Computed values

When a freestanding sheet of Pt3 Se4 Te2 (parallel bilayer, Se-on-Pt stacking) is calculated with PBE+D3(BJ) (remark: doubtful), the density of states within about 0.2 eV of the Fermi level is 0.268 states/eV per atom.
When Co1 P1 Zr2 (space group P2_1/m) is calculated with PBE, the density of states within about 0.4 eV of the Fermi level is 0.846 states/eV per atom.
When Al1 Ga1 In2 N6 Sc2 (space group Pmm2) (superlattice period 1 + 1) is calculated with PBE, the mean electron mass is 0.17 m_e.
We ran LDA on VCrS4 (space group I-4) (1 + 1 superlattice) (remark: doubtful: the average over energy may be far from the value at the Fermi level itself, and can even change the other way) and found that its density of states within about 0.4 eV of the Fermi level is 0.471 states/eV per atom and its spin polarisation near the Fermi level is 75.47 %.
We ran r2SCAN on Hf1 O4 Sn1 (space group P2_1/c) and found that its energy of formation is -2.9 eV/atom.
When RhGe (space group Pnma) is calculated with SevenNet-0 (machine-learned potential), the volume is 15 Å³/atom. As measured, it has a volume of 15.01 Å³/atom (diffraction).
When a freestanding sheet of indium monotelluride (InTe) (bilayer, 180° twist, Te above a hollow site) is calculated with PBE+D3(BJ), the lattice constant a is 4.306 Å, the mean distance to the nearest neighbour is 2.817 Å, the height between the outermost atoms is 14.17 Å and the spacing of the two layers' centres is 8.591 Å.
When SnPbSSe (space group P3m1) (2 + 2 superlattice) is calculated with vdW-DF-cx (remark: doubtful), the density of states within about 0.4 eV of the Fermi level is 0.098 states/eV per atom.